Simulation summary

Experiment gives CuPtF6 (P-1) a volume of 12.28 Å³/atom (diffraction). When CuPtF6 (P-31c) is calculated with r²SCAN, the V/N is 11.9 Å^3/atom. When Mo2RuSiN2 (P4mm, #99) is calculated with TM, the V/N is 11.3 Å^3/atom. Experimentally, unstrained CuScO2 (R-3m) has a volume of 12.75 Å³/atom (diffraction). We ran HSE06 on delafossite CuScO2 (R-3m, #166) ((11-20) biaxial strain, ε = +4.5%) and found that its V/N is 13.7 Å^3/atom. In the lab, Ni3Mn (Pm-3m) shows a volume of 11.60 Å³/atom (diffraction). We ran MEAM (force field) on Ni3Mn (P63/mmc, #194) and found that its V/N is 11.3 Å^3/atom. We ran r²SCAN+D3(BJ) on W3NbS3Se5 (P3m1, #156) ((0001) biaxial strain, ε = +1%) and found that its V/N is 20.2 Å^3/atom. When Ca2WInO6 (Fm-3m) (at 6 GPa) is calculated with GGA-PBEsol, the V/N is 12.6 Å^3/atom. When ordered BaSi1.5Ge0.5 (Imm2, #44) is calculated with GGA-PBEsol, the V/N is 25.1 Å^3/atom. We ran r²SCAN on Ge3SnSe2Te2 (P4mm) (+1.6% uniaxial strain along [110]) and found that its V/N is 26.9 Å^3/atom. When CrCu3 (I4/mmm) is calculated with LDA, the V/N is 11.5 Å^3/atom. We ran GGA-PBEsol on CoCs2SeSF (Cm, #8) (remark: doubtful: it relaxed to a cell whose proportions differ from the given one's by over 8%) and found that its V/N is 22.3 Å^3/atom. We ran HSE06 on Al6AgCoRu2 (Amm2, #38) (at 15 GPa) and found that its V/N is 12.7 Å^3/atom. We ran HSE06+D3 on C6H3I2NSe3 (P-1, #2) (ε_[010] = -1.5%, uniaxial) and found that its V/N is 19.3 Å^3/atom.